DFT results

Within r²SCAN, orthorhombic hydrogen chloride is found to have a V/N of 19.8 Å³/atom. In experiments on it, the volume is 19.77 Å³/atom (diffraction).